{"compound": "rhombohedral Ge3C (11-20)", "space_group": "R3m", "system": "3.6 Å film", "method": "DFT-PBE", "valence band maximum below the vacuum level [eV]": 4.50}
{"compound": "hexagonal Pt3Pd3SiGe2", "space_group": "P-6", "method": "PET-OMat-S (machine-learned potential)", "volume per atom [A^3/atom]": 15.5}
{"compound": "layered hexagonal AlN", "space_group": "P63/mmc", "system": "(11-20) surface, 9.9 Å film", "method": "DFT-PBE", "specific surface energy [J/m^2]": 1.99}
{"compound": "monoclinic NiAl3 (010)", "space_group": "C2/m", "system": "8.3 Å film", "method": "DFT-r2SCAN", "remark": "doubtful: it includes the strain energy of another functional's geometry", "specific surface energy [J/m^2]": 1.24}
{"compound": "Sc3AlN4", "space_group": "Pm-3m", "system": "neutral O interstitial, 32-atom cell", "method": "vdW-DF-cx", "remark": "doubtful: the moment doesn't fit the electron count, so bands are partly filled on this k-mesh", "net μ_spin per cell [μB]": 1.826, "maximum site-projected spin moment [μB]": 0.375}
{"compound": "rhombohedral ordered Sn0.25Si0.75 (11-20)", "space_group": "R3m", "system": "10.2 Å film, hydrogen-capped", "method": "HSEsol", "valence band maximum below the vacuum level [eV]": 4.95}
{"compound": "TiO2-II", "system": "vanadium at the titanium position, 1 in 8", "method": "DFT-r2SCAN", "a-axis length [Å]": 4.540, "unit cell dimension b [Å]": 5.502, "cell length c [Å]": 4.912, "average bond length at the dopant site (6 nearest neighbors) [Å]": 1.947, "relative change in volume per atom [%]": -0.375}
{"compound": "hexagonal In2GaAlO6", "space_group": "P-6m2", "system": "Ga_i^×, 30-atom cell, from the pure elements", "method": "PBEsol+D3(BJ)", "remark": "doubtful: it includes the strain energy of another functional's geometry", "defect formation energy [eV]": 3.57}
{"compound": "trigonal SrGeTeS6 (11-20)", "space_group": "P312", "system": "12.7 Å film", "method": "HSEsol", "remark": "doubtful: the cells may differ in a second way, such as a distortion that only some of them made, so their differences needn't come from the stated change", "valence band maximum below the vacuum level [eV]": 7.01}
{"compound": "YAP (YAlO3)", "system": "V_O^× (4-fold site), 40-atom cell", "method": "AM05", "theoretical highest occupied to lowest unoccupied eigenvalue gap [eV]": 2.570}
{"compound": "Zr4TiN5", "space_group": "R-3m", "method": "MACE-MPA-0 (machine-learned potential)", "polycrystalline shear modulus in the Voigt-Reuss-Hill approximation [GPa]": 129.2, "aggregate Young's modulus Y (VRH) [GPa]": 331.3, "C11 [GPa]": 421.8, "C12 [GPa]": 159.7, "C13 [GPa]": 181.5, "C33 [GPa]": 395.9}
{"compound": "triclinic Sn2Si3C4Ge", "space_group": "P1", "method": "DFT-PBE", "volume per atom [A^3/atom]": 14.4}
{"compound": "milotaite (PdSbSe)", "system": "V_Se^×, 24-atom cell, from the pure elements", "method": "DFT-PBEsol", "defect formation energy [eV]": 1.92}
{"compound": "HfO2", "space_group": "P42/nmc", "system": "(100) surface, 10.8 Å film", "method": "PW91", "valence band maximum below the vacuum level [eV]": 6.03}
{"compound": "hexagonal BN", "space_group": "P-6m2", "method": "DFT (LDA)", "theoretical minimum direct band gap [eV]": 4.272, "lab value": "BN (hexagonal (h-BN), P63/mmc): smallest direct gap 6.45 eV (film, doped, 300 K, photocurrent excitation spectroscopy)"}
{"compound": "tetragonal Al3PAs2", "space_group": "I-4m2", "method": "DFT (LDA)", "a-axis length [Å]": 3.946, "cell length c [Å]": 16.70, "D_calc [g/cc]": 3.343, "mean nearest-neighbour (NN) spacing [Å]": 2.406, "shortest interatomic distance [Å]": 2.378}
{"compound": "monoclinic Nb4CN3", "space_group": "Cm", "method": "DFT-PBE", "a-axis length [Å]": 7.721, "unit cell dimension b [Å]": 2.986, "cell length c [Å]": 7.724}
{"compound": "trigonal ordered WS0.5Se1.5", "space_group": "P3m1", "system": "H_i^×, 24-atom cell", "method": "PBE+D3(BJ)", "displacement d_max of the most displaced host atom [Å]": 0.085}
{"compound": "Mn2PAs", "space_group": "Pmc21", "system": "(010) surface, 17.7 Å film", "method": "AM05", "E_vac − E_F [eV]": 3.37}
{"compound": "orthorhombic GaAl2AsSb2 (100)", "space_group": "Imm2", "system": "8.5 Å film", "method": "r2SCAN+D3(BJ)", "electron affinity (EA) [eV]": 4.09}
{"compound": "Pb2CO3Br2", "space_group": "P4/mbm", "system": "Se substituting for Br (13-fold site), 1 in 8", "method": "MACE-MPA-0 (machine-learned potential)", "substitutional energy [eV]": 1.69}
{"compound": "Mg6HgSn", "space_group": "P4/mmm", "system": "neutral Sn vacancy, 32-atom cell", "method": "DFT-PBE", "average outward displacement of the defect's nearest neighbors [Å]": -0.022, "displacement d_max of the most displaced host atom [Å]": 0.043}
{"compound": "Cr2CO", "space_group": "P-6m2", "method": "DFT-PBE", "remark": "doubtful", "volume per atom [A^3/atom]": 8.5}
{"compound": "rhombohedral ordered AlP0.5As0.5 (11-20)", "space_group": "R3m", "system": "11.8 Å film", "method": "DFT-PBEsol", "electron affinity (EA) [eV]": 4.51}
{"compound": "tetragonal LaPd2As2 (100)", "space_group": "I4/mmm", "system": "8.7 Å film", "method": "DFT-PBE", "density of states N(E) averaged over approximately E_F ± 0.2 eV [states/eV per atom]": 0.538}
{"compound": "In5P2Sb3", "space_group": "Imm2", "method": "DFT (LDA)", "volume per atom [A^3/atom]": 30.1}
{"compound": "orthorhombic BiPO4 (100)", "space_group": "Cmcm", "system": "10.5 Å film", "method": "MACE-MPA-0 (machine-learned potential)", "specific surface energy [J/m^2]": 0.43}
{"compound": "BiInSe3", "space_group": "P21/m", "system": "sheet, 2 layers", "method": "PBE+D3(BJ)", "valence band maximum below the vacuum level [eV]": 5.63}
{"compound": "orthorhombic NiSn (110)", "space_group": "Pnma", "system": "9.6 Å film", "method": "SevenNet-l3i5 (machine-learned potential)", "specific surface energy [J/m^2]": 1.00}
{"compound": "vacancy-ordered double perovskite Rb2SnBr6 (111)", "space_group": "Fm-3m", "system": "18.4 Å film", "method": "DFT-PBE", "remark": "doubtful: it includes the strain energy of another functional's geometry", "specific surface energy [J/m^2]": 0.04}
{"compound": "monoclinic WMoN (110)", "space_group": "P2/m", "system": "4.9 Å film", "method": "DFT-PBE", "specific surface energy [J/m^2]": 1.68}
{"compound": "tetragonal YPtGa3 (100)", "space_group": "I-4m2", "system": "6.1 Å film", "method": "DFT-PBEsol", "density of states N(E) averaged over approximately E_F ± 0.2 eV [states/eV per atom]": 0.507}